Crystal & Space group & System & Theory & Remark & Result & lab value \\
\hline
Nb$_3$TaC$_2$N$_2$ & No. 8 & uniaxially strained by +2% along [010] & DFT-LDA & - & DOS within ~0.2 eV of E$_F$ 0.424 states/eV per atom; strain-induced change in total energy 1.694 meV atom⁻¹; uniaxial tensile stress (negative in compression) 2.281 GPa & - \\
V$_2$TiTaO$_8$ & No. 8 & biaxially strained by -3% in the (001) plane & PBEsol0 & - & largest atomic spin magnetic moment 1.370 Bohr magnetons & - \\
MoRu2Al & Fm-3m & at 6 GPa & DFT (PBEsol) & - & lowest optical phonon frequency at Γ (imaginary shown as negative) 163.8 cm⁻¹ & - \\
GeSi$_{13}$ & No. 160 & biaxially strained by +1% in the (0001) plane & PET-OMAD-S (machine-learned potential) & - & strain-induced change in total energy 2.335 meV atom⁻¹; avg. in-plane stress (+ = tension) 1.837 GPa & - \\
A-type Y$_2$O$_3$ & No. 164 & 2.5 GPa & SevenNet-0 (machine-learned potential) & - & average volume per atom 13.7 Å³ per atom & Y2O3 (Ia-3) at ambient pressure: volume = 14.87 Å³/atom (diffraction) \\
Hg & P6/mmm & - & r2SCAN meta-GGA & - & DOS within ~0.4 eV of E$_F$ 0.147 states/eV per atom & - \\
VFeP & F-43m & - & AM05 & - & formation energy from the elements -0.79 eV atom⁻¹ & - \\
Mo$_2$W$_2$Se$_7$Te & No. 8 & - & HSE06@PBE & - & computed band gap 1.32 eV & - \\
ReSnS$_4$ & No. 10 & - & rev-vdW-DF2 & - & average volume per atom 20.1 Å³ per atom & - \\
rock-salt ZrN & - & biaxially strained by +0.8% in the (001) plane & DFT (PBEsol) & - & DOS within ~0.2 eV of E$_F$ 0.333 states/eV per atom; mean carrier speed at the Fermi energy 10.14 10⁵ m/s; strain-induced change in total energy 3.046 meV atom⁻¹; avg. in-plane stress (+ = tension) 5.000 GPa & - \\
AlGa$_5$As$_6$ & No. 156 & biaxially strained by -2.4% in the (0001) plane & DFT (PBEsol) & - & m$_e$* 0.05 m0 & - \\
AlGaInN$_3$ & No. 9 & biaxially strained by -1.2% in the (100) plane & DFT (PBEsol) & - & lattice constant a 9.916 Å; b-axis length 5.590 Å; cell parameter along the c axis 5.209 Å; D$_{calc}$ 5.832 g cm⁻³; mean nearest-neighbor separation 1.935 Å; shortest N nearest-neighbour distance 1.881 Å & - \\
w-BAs & - & - & r2SCAN meta-GGA & - & average volume per atom 13.7 Å³ per atom & BAs (F-43m): volume = 13.63 Å³/atom (diffraction) \\
Ti$_2$SiO$_6$ & No. 5 & uniaxially strained by -2% along [001] & AM05 & - & average volume per atom 17.6 Å³ per atom & - \\
WHf$_3$O$_8$ & No. 115 & - & r2SCAN meta-GGA & - & computed band gap 0.00 eV & - \\
SnGeSb$_4$Te$_8$ & - & two-dimensional (2D) nanosheet, uniaxial strain of -1% parallel to the shortest primitive vector & DFT (PBE) & - & transverse in-plane strain ε$_{trans}$ 0.216 % & - \\
VNbTi$_2$O$_8$ & No. 8 & +2% (001) biaxial strain, out-of-plane dimension fixed & PET-OMat-S+D3(BJ) (machine-learned potential) & - & strain-induced change in total energy 12.31 meV atom⁻¹; avg. in-plane stress (+ = tension) 7.391 GPa & - \\
WMoS4 & - & sheet, +1% biaxial strain in its plane & HSE06@PBE & - & computed band gap 2.09 eV & - \\
MoTa$_2$C$_3$ & No. 139 & uniaxially strained by -1% along [100] & DFT (PBE) & - & cell parameter along the c axis 13.40 Å; D$_{calc}$ 12.49 g cm⁻³; mean nearest-neighbor separation 2.191 Å; shortest Mo nearest-neighbour distance 2.214 Å; maximum distance from Mo to its first-shell neighbors 2.254 Å; mean transverse strain ε$_{trans}$ 0.269 % & - \\
Ga$_5$In$_2$As$_7$ & No. 8 & Cm-type order, 38% pairs of dissimilar atoms & DFT (PBE) & - & average volume per atom 25.5 Å³ per atom & - \\
AlBAs$_2$ & - & two-dimensional (2D) nanosheet & DFT-LDA & - & ionization potential (IP) 5.17 eV & - \\
SnCu$_2$S$_3$ & No. 8 & under uniaxial strain of +2% in the [100] direction, other dimensions fixed & DFT (PBEsol) & - & computed band gap 0.00 eV & - \\
CuAu-I InAlAs$_2$ & - & - & DFT (PBEsol) & - & average volume per atom 25.4 Å³ per atom & - \\
LaAg$_2$Mg & No. 225 & - & DFT-LDA & - & computed band gap 0.00 eV & - \\
ReCu2Cl6 & R-3 & - & DFT (PBEsol) & not the ground state & harmonic mean of the directional hole effective masses 1.732 m0; largest atomic spin magnetic moment 2.280 Bohr magnetons & - \\
SnCo$_4$Mn$_2$Sb & No. 166 & keeping the Mn$_2$Co$_4$GeSb lattice & LDA (VWN) & - & DOS within ~0.2 eV of E$_F$ 0.625 states/eV per atom; spin polarisation near the Fermi level -22.25 %; largest atomic spin magnetic moment 2.992 Bohr magnetons & - \\
α-NiS & - & biaxially strained by +2.4% in the (11-20) plane & DFT-LDA & without LO-TO splitting & highest Γ-point phonon frequency 299 cm⁻¹ & unstrained NiS (R3m): highest zone-centre phonon = 370 cm⁻¹ (Raman) \\
Al$_4$InN$_5$ & No. 166 & biaxially strained by -2.25% in the (0001) plane & DFT (PBEsol) & - & harmonic mean of the directional hole effective masses 0.652 m0; strain-induced change in total energy 19.27 meV atom⁻¹; avg. in-plane stress (+ = tension) -15.44 GPa & - \\
Cd4S3Se & P3m1 & -1% biaxial strain in the (0001) plane & B3LYP & - & computed minimum direct band gap 1.857 eV & - \\
InSc$_2$N$_3$ & No. 12 & biaxially strained by +0.8% in the (001) plane & DFT (PBE) & - & strain-induced change in total energy 1.503 meV atom⁻¹; avg. in-plane stress (+ = tension) 2.671 GPa & - \\
Sn$_2$GeSiO$_8$ & No. 6 & biaxially strained by +0.75% in the (001) plane & SevenNet-0+D3(BJ) (machine-learned potential) & - & strain-induced change in total energy 1.080 meV atom⁻¹; avg. in-plane stress (+ = tension) 2.160 GPa & - \\
Pb$_4$Li$_9$ & No. 194 & - & MACE-MPA-0 (machine-learned potential) & - & elastic stiffness coefficient c$_{44}$ 8.41 GPa & - \\